{"formula": "γ-HFeO2", "sg": "No. 63", "case": "under 2.5 GPa pressure", "experiment": "HFeO2 (Cmcm) at ambient pressure: volume = 9.26 Å³/atom (diffraction)", "xc": "DFT (PBEsol)", "remark": "not the ground state; doubtful: the cell's symmetry or starting geometry may have kept it from a lower structure", "cell volume per atom [Å3/atom]": 7}
{"formula": "Pb2HfTiO6", "sg": "No. 25", "case": "biaxially strained by +1.6% in the (001) plane", "xc": "DFT (PBE)", "cell volume per atom [Å3/atom]": 14}
{"formula": "Ga4TeSe3", "sg": "No. 164", "case": "P-3m1 configuration, 0% heteroatomic pairs", "xc": "r2SCAN+D3(BJ)", "cell volume per atom [Å3/atom]": 26}
{"formula": "TiHfSi2", "sg": "Pmmm", "xc": "DFT (PBEsol)", "cell volume per atom [Å3/atom]": 16}
{"formula": "SiGeC2", "sg": "No. 187", "case": "biaxially strained by -0.75% in the (10-10) plane", "xc": "GFN1-xTB (tight binding)", "cell volume per atom [Å3/atom]": 18}
{"formula": "BaSrAl8", "sg": "No. 12", "xc": "PET-OMAD-S (machine-learned potential)", "cell volume per atom [Å3/atom]": 22}
{"formula": "Zn2SSe", "sg": "No. 156", "xc": "r2SCAN meta-GGA", "cell volume per atom [Å3/atom]": 21}
{"formula": "Cu3Al", "sg": "No. 123", "case": "-4.5% uniaxial deformation along [001]", "xc": "EAM (force field)", "cell volume per atom [Å3/atom]": 12}
{"formula": "Na2Ag3Cl5", "sg": "No. 12", "xc": "DFT (PBEsol)", "cell volume per atom [Å3/atom]": 21}
{"formula": "Be2NiCdAl2", "sg": "No. 6", "case": "under 12 GPa pressure", "xc": "DFT (PBEsol)", "cell volume per atom [Å3/atom]": 13}
{"formula": "Al2PAs", "sg": "No. 160", "xc": "DFT (PBEsol)", "cell volume per atom [Å3/atom]": 22}
{"formula": "Zr2TiPtSi4", "sg": "Pm", "case": "+2% biaxial strain in the (100) plane", "xc": "r2SCAN meta-GGA", "cell volume per atom [Å3/atom]": 16}